DFT results

Task: estimate the DFT (LDA) result for CdZnTe2 (P-4m2).
Answer: atomic volume 30.0 Å3/atom

Q: What does DFT-PBEsol give for TaWMo2 (Fm-3m)?
A: The lowest optical phonon frequency at Γ (imaginary shown as negative) is 166.4 1/cm and the electronic mean free path at T = 300 K is 17.75 nm.

Q: What does DFT-PBE give for zinc blende InP (F-43m) (-2.25% [001] uniaxial strain, lateral dimensions fixed)?
A: The hole effective mass m_h* harmonically averaged over directions is 0.136 mₑ.
As measured, unstrained InP (F-43m) has a hole mass of 0.6 m_e (300 K).

Task: estimate the DFT-PBEsol result for CsCl-type CoAl (+2.25% [110] uniaxial strain, lateral dimensions fixed) (remark: without LO-TO splitting).
Answer: highest phonon wavenumber at q = 0 (without LO–TO splitting) 343 1/cm

Task: estimate the WC result for Ag (Fm-3m) (biaxially strained by -1% in the (001) plane).
Answer: density of states within about 0.2 eV of the Fermi energy 0.258 states/eV per atom, average band velocity magnitude at E_F 14.49 10⁵ m/s, direction-averaged Drude plasma frequency 9.288 eV, basal-plane Drude plasma energy ħω_p 9.289 eV, Drude plasma energy ħω_p along the c axis 9.285 eV and directionally averaged resistivity–mean free path product 8.437 10⁻¹⁶ Ω m²
In the lab, unstrained Ag (Fm-3m) shows a plasma energy of 9.2 eV (optical constants) and a plasma energy of 9.2 eV (Drude plasma energy).

Q: What does DFT-PBEsol give for ZrInN2 (P4/mmm)?
A: The density ρ is 7.815 g/cm3, the mean nearest-neighbour distance is 2.297 angstrom, the average distance from Zr to its 6 nearest neighbors is 2.317 angstrom and the average distance from In to its 6 nearest neighbors is 2.317 angstrom.

Q: What does PBE+D3(BJ) give for AlBAs2 (P-4m2) (-0.5% [100] uniaxial strain)?
A: The E_strain is 0.240 meV/atom and the uniaxial stress (+ tensile, − compressive) is -0.846 GPa.

Task: estimate the DFT-PBEsol result for Li3Sb (Fm-3m).
Answer: atomic volume 17.0 Å3/atom
When it is measured, the volume is 17.64 Å³/atom (diffraction).

Q: What does DFT-PBEsol give for β-PbO2?
A: The atomic volume is 14.2 Å3/atom.
In the lab, it shows a volume of 13.88 Å³/atom (diffraction).

Q: What does DFT-PBEsol give for CuAu-ordered GaAlAs2 (P-4m2) (+0.8% uniaxial strain along [001])?
A: The calculated VBM–CBM gap is 0.98 eV.

Q: What does rigid-ion Morse (force field) give for cuprite (Cu2O)?
A: The atomic volume is 13.0 Å3/atom.
In the lab, it shows a volume of 12.96 Å³/atom (diffraction).

Task: estimate the DFT-r2SCAN result for AuCu3-type YPt3 (biaxially strained by +1% in the (001) plane).
Answer: lowest optical phonon frequency at Γ (imaginary shown as negative) 110.4 1/cm

Q: What does DFT-PBEsol give for TlCl (Fm-3m) (fixed CsCl cell) (remark: doubtful)?
A: The Hill-averaged Poisson ratio is 0.288.
In the lab, unstrained TlCl (CsCl type, Pm-3m) shows a Poisson's ratio of 0.324 (298 K, Hill average from single-crystal constants, ultrasonic pulse).

Task: estimate the Tersoff (force field) result for Si3C (P-4m2).
Answer: atomic volume 14.2 Å3/atom

Q: What does revPBE+D3 give for zinc blende AlP (biaxially strained by -0.5% in the (001) plane)?
A: The conduction-band effective mass is 0.33 mₑ.

Q: What does DFT-r2SCAN give for smithsonite (ZnCO3) (R-3c)?
A: The hole effective mass m_h* harmonically averaged over directions is 1.678 mₑ.

Q: What does DFT-HSE06 give for NbAsP (Cm) (remark: doubtful: the gap is so narrow that the bands may be crossed or inverted)?
A: The calculated VBM–CBM gap is 0.13 eV.

Task: estimate the DFT-PBE result for SrMg2Si2 (P-3m1).
Answer: atomic volume 26.2 Å3/atom

Task: estimate the DFT-r2SCAN result for SnSiO4 (Cmmm).
Answer: E_form -2.30 eV per atom

Q: What does PET-OMAD-S (machine-learned potential) give for fergusonite LaNbO4 (C2/c) (at 12 GPa)?
A: The modulus of rigidity (Hill average) is 37.12 GPa, the Young's modulus E in the Hill approximation is 103.5 GPa, the Hill-averaged Poisson ratio is 0.394, the longitudinal sound speed in the polycrystalline material is 5.746 km s⁻¹, the polycrystalline shear wave velocity is 2.400 km s⁻¹ and the Debye temperature Θ_D from the average sound velocity is 346.4 K.

Q: What does DFT-PBEsol give for Ti2AlC MAX phase (P63/mmc) (+3% biaxial strain in the (0001) plane, other dimensions held)?
A: The ρ(300 K) is 13.3 micro-ohm cm.
Measurements on unstrained Ti2AlC (211 MAX phase, P63/mmc) find a resistivity of 36 μΩ cm (300 K).

Q: What does DFT-PBEsol give for MgCdTe2 (R3m)?
A: The modulus of rigidity (Hill average) is 12.80 GPa, the Young's modulus E in the Hill approximation is 34.62 GPa, the C11 is 60.24 GPa, the C12 is 30.83 GPa and the C13 is 26.78 GPa.

Task: estimate the DFT (LDA) result for Mg4TeSe3 (Cm).
Answer: mixing enthalpy with respect to P63mc MgTe and P63mc MgSe 16.06 meV/atom

Task: estimate the r2SCAN+SOC result for TiSiN (I-4m2) (remark: doubtful: it includes the strain energy of another functional's geometry).
Answer: E_form -0.59 eV per atom

Q: What does DFT-PBEsol give for A15 Ta3Au (Pm-3n)?
A: The Hill-averaged Poisson ratio is 0.346, the longitudinal sound speed in the polycrystalline material is 4.260 km s⁻¹, the polycrystalline shear wave velocity is 2.068 km s⁻¹ and the Debye temperature Θ_D from the average sound velocity is 267.6 K.

Task: estimate the DFT-PBEsol result for CuAu-ordered InGaP2 (P-4m2) (-2% biaxial strain in the (001) plane).
Answer: conduction-band effective mass 0.09 mₑ
In experiments on InGaP2 (alloy, F-43m), the electron mass is 0.092 m_e (film, optically detected cyclotron resonance).

Q: What does DFT-PBEsol give for famatinite Cu3SbS4 (shear strain of +2.25% between the [110] and [001] directions) (remark: doubtful)?
A: The ρ(300 K) is 79.5 micro-ohm cm.

Task: estimate the PET-OMat-S (machine-learned potential) result for InAlP2 (P-4m2) (-3.6% [100] uniaxial strain).
Answer: average κ_L at 300 K 33.44 W m-1 K-1, in-plane (⊥ c) lattice thermal conductivity at 300 K 37.15 W m-1 K-1, lattice thermal conductivity κ_L along c at 300 K 26.01 W m-1 K-1 and average lattice thermal conductivity of the isotopically pure crystal at 300 K 33.53 W m-1 K-1

Q: What does PET-OMAD-S (machine-learned potential) give for Pb (Fm-3m) (at 2 GPa)?
A: The longitudinal sound speed in the polycrystalline material is 2.283 km s⁻¹, the polycrystalline shear wave velocity is 0.911 km s⁻¹ and the Debye temperature Θ_D from the average sound velocity is 100.4 K.
When Pb (Fm-3m) at ambient pressure is measured, the longitudinal speed of sound is 2160 m/s, or 2.16 km/s (293 K), the transverse speed of sound is 700 m/s (293 K) and the Debye temperature is 88 K (approximate value).

Task: estimate the DFT-PBE result for cubic Mg2Sn (remark: doubtful: differences from other cells or methods may come from unequal k-meshes, smearings or other settings).
Answer: bulk modulus 42 GPa
Measurements on it find a bulk modulus of 41.3 GPa (Voigt average from measured stiffnesses).

Task: estimate the HSE06@PBE result for Sn3SiC4 (P-43m).
Answer: calculated VBM–CBM gap 2.39 eV

Task: estimate the PET-MAD-S 1.6 (machine-learned potential) result for LaYO3 (P3m1).
Answer: atomic volume 15.0 Å3/atom